Computed values

Crystal & Space group & Case & Functional & Remark & Result & observed \\
\hline
CdSSeZn & Cm & at a pressure of 0.5 GPa & GW (G₀W₀@HSE06) & - & computed smallest valence-to-conduction band gap at the same k-point 2.572 eV & Cd0.5Zn0.5S0.5Se0.5 (wurtzite, P63mc): band gap 2.45 eV (film, 300 K, optical transmission) \\
As$_{4}$Mg$_{2}$SiSn & I$\bar{4}$ & - & SevenNet-l3i5 (machine-learned potential) & - & bulk modulus 53 GPa & - \\
Kr & P63/mmc & at 2 GPa & DFT (LDA) & - & min. optical phonon freq. at Γ (imag. as negative) 45.05 cm⁻¹ & - \\
CaGe$_{2}$MgP$_{4}$ & I$\bar{4}$ & - & PET-OMat-S (machine-learned potential) & without LO-TO splitting & highest optical phonon frequency at Γ 378 cm⁻¹ & - \\
MoNb & Cmm2 & - & PET-OMAD-S (machine-learned potential) & - & formation enthalpy 0.0 eV/atom & - \\
GeSn & P6$_{3}$mc & [0001] axis strained uniaxially by +1% & PET-OMAD-S (machine-learned potential) & - & cell volume per atom 29 Å³/atom & - \\
NaLuO2 & P63/mmc & at 4 GPa & DFT (r2SCAN) & without LO-TO splitting & highest optical phonon frequency at Γ 537 cm⁻¹ & - \\
Tl & P63/mmc & - & DFT-PBEsol & - & min. optical phonon freq. at Γ (imag. as negative) 32.61 cm⁻¹ & - \\
C$_{2}$Co$_{4}$LaNi$_{2}$Sc & I4/mmm & - & r2SCAN+rVV10 & doubtful: the cell and its end members may not have kept one structure & formation energy referenced to the P4/mmm phases of ScCo$_{2}$NiC and LaCo$_{2}$NiC 27.31 meV atom⁻¹ & - \\
BaH2 & Pnma & - & DD-PBE0 & - & computed VBM–CBM gap 4.4 eV & - \\
NbW & Pmm2 & - & MS-PBEl & - & electronic DOS in a window of about ±0.2 eV centered on the Fermi energy 0.914 states/eV per atom & - \\
Nb2Al & I4/mmm & - & DFT-PBEsol & - & min. optical phonon freq. at Γ (imag. as negative) 179.3 cm⁻¹ & - \\
MgZn3Zr4Bi4 & I4mm & - & DFT (r2SCAN) & - & formation enthalpy -0.3 eV/atom & - \\
AgO$_{2}$S$_{2}$VZn & C2 & - & DFT-PBEsol & - & cell volume per atom 19 Å³/atom & - \\
Pd3Cd & R-3m & - & DFT (r2SCAN) & - & cell volume per atom 16 Å³/atom & - \\
CoGa2Se4 & I-42m & - & HISS & - & computed VBM–CBM gap 2.8 eV & - \\